Computed values

When β-cristobalite SiO2 in No. 122 (at 2 GPa) is calculated with GGA-PBEsol, the atomic volume is 14.0 Å3/atom. When SiO2 (P3121) at ambient pressure is measured, the volume is 12.58 Å³/atom (diffraction).
We ran GGA-PBE on AlSb in F-43m (at 8 GPa) and found that its atomic volume is 26.6 Å3/atom. Measurements on AlSb (F-43m) at ambient pressure find a volume of 28.86 Å³/atom (diffraction).